r2SCAN+D3(BJ) run on TaSnPt2Se8 in P2/m, monoclinic finished: cell length a = 5.798 Å, b-axis lattice constant = 7.577 Å, c = 6.319 Å, density = 7.906 g cm⁻³, mean nearest-neighbour distance = 2.557 Å, lattice parameter β (conventional cell) = 90.61 °
PBE run on InAlN2 in P3m1, trigonal finished: VRH shear modulus G = 71.96 GPa, VRH-averaged elastic modulus E = 186.2 GPa, C11 = 248.4 GPa, C12 = 98.72 GPa, C13 = 90.85 GPa
r2SCAN+D4 run on Mg4SSeTe2 in Pm, monoclinic, Pm order with 46% unlike pairs finished: calculated bandgap energy = 2.2 eV
PBEsol run on CdMnSe2 in R-3m, rhombohedral, +2.4% biaxial strain in the (0001) plane, other dimensions held finished: net spin moment = 0.0 Bohr magnetons per atom
GW (G0W0 from PBE) run on rutile HfO2 finished: calculated E_g (direct) = 5.575 eV; vs expt.: HfO2 (phase not stated): smallest direct gap = 5.9 eV
revPBE run on PdNi6 in Immm, orthorhombic, -0.8% biaxial strain in the (010) plane finished: average DOS within approximately ±0.2 eV of the Fermi level = 1.584 states/eV per atom, spin polarisation near the Fermi level = -80.55 %, maximum local spin moment = 0.691 μ_B
PBE run on ReMn2Cu3Al6 in C2/m finished: net spin moment = 0.4 Bohr magnetons per atom
CHGNet 0.3.0+D3(BJ) (machine-learned potential) run on YAl2N3 in P3m1, trigonal finished: cell volume per atom = 13 Å^3/atom
PW91 run on Ba2LaNbO6 in C2/m, monoclinic, -2.4% biaxial strain in the (001) plane finished: direction-averaged hole mass m_h (harmonic mean) = 2.396 m_e
HSE06@PBE run on CsLiMoO4 in Cm, monoclinic finished: calculated bandgap energy = 5.8 eV; vs expt.: CsLiMoO4 (F-43m): optical gap = 4.2 eV (single crystal, optical absorption edge)
HSE06@PBE run on Ca3S2Se in P-6m2, hexagonal finished: calculated E_g (direct) = 3.697 eV
PBE run on GaAlBi2 in P3m1, trigonal (remark: doubtful) finished: average DOS within approximately ±0.2 eV of the Fermi level = 0.037 states/eV per atom
r2SCAN run on VTiCN in R3m, +2.4% uniaxial strain along [0001], other dimensions held finished: mean nearest-neighbour distance = 2.100 Å, d_min(V–first shell) = 2.070 Å, d_max from V to its first coordination shell = 2.136 Å
PBEsol run on MgScSe2I in I-4m2 finished: cell volume per atom = 29 Å^3/atom
PET-MAD-S 1.6 (machine-learned potential) run on NbZrTi2Si4 in Pmmm finished: E_f = -0.5 eV per atom
PBE run on cubic BaF2, -3% biaxial strain in the (110) plane, other dimensions held (remark: doubtful) finished: strain energy = 17.27 meV atom⁻¹
GLLB-SC run on B6N5P in R3, rhombohedral, -3.6% biaxial strain in the (0001) plane finished: calculated E_g (direct) = 5.052 eV
PBE run on NbSiC2 in R3m, rhombohedral finished: cell volume per atom = 12 Å^3/atom
PET-OMAD-S (machine-learned potential) run on GaVC2 in Cm, +3% biaxial strain in the (001) plane finished: cell volume per atom = 12 Å^3/atom
PBEsol run on rock-salt HgTe in Fm-3m, started as R-3m finished: bulk elastic modulus = 60 GPa; vs expt.: HgTe (F-43m): bulk modulus = 42.3 GPa
PBEsol run on TaAl2 in P6222, hexagonal, at 4 GPa finished: volumetric strain = -2.770 %
r2SCAN run on SiP, sheet, +2% biaxial strain in its plane finished: direction-averaged hole mass m_h (harmonic mean) = 1.326 m_e
PBEsol run on InGaS2, two-dimensional structure (remark: doubtful) finished: ionization energy = 6.6 eV
rSCAN run on GeSb2Te4, two-dimensional structure, +2% uniaxial strain along a shortest lattice vector (remark: doubtful) finished: EA = 4.4 eV
GFN1-xTB (tight binding) run on CSi3 in P-4m2, tetragonal finished: cell volume per atom = 16 Å^3/atom
PBEsol run on LiInTe2 in R-3m (remark: without LO-TO splitting) finished: highest phonon wavenumber at q = 0 (without LO–TO splitting) = 235 cm^-1
PBEsol run on Fe6CoPd in Amm2, orthorhombic, on the lattice of Fe6CoNi finished: mean nearest-neighbour distance = 2.401 Å, average of the 8 shortest interatomic distances from the Pd site = 2.458 Å
PBEsol run on In2PSb in P3m1, trigonal, +1% biaxial strain in the (11-20) plane, other dimensions held (remark: doubtful: the k-mesh, or the interpolation on it, may be too coarse) finished: average DOS within approximately ±0.2 eV of the Fermi level = 0.064 states/eV per atom
GFN1-xTB (tight binding) run on PtSe2, two-dimensional structure (remark: without LO-TO splitting) finished: highest phonon wavenumber at q = 0 (without LO–TO splitting) = 218 cm^-1
PBE run on Ta3Ru2Rh2Co5 in Pmm2, +3% biaxial strain in the (001) plane, other dimensions held finished: calculated bandgap energy = 0.0 eV
PBE run on TaVCSi in R3m, rhombohedral finished: average DOS within approximately ±0.2 eV of the Fermi level = 0.902 states/eV per atom, Fermi-surface average of v_F = 3.473 10⁵ m/s
PBEsol run on ZrTiSi4 in C2/m, monoclinic finished: cell volume per atom = 15 Å^3/atom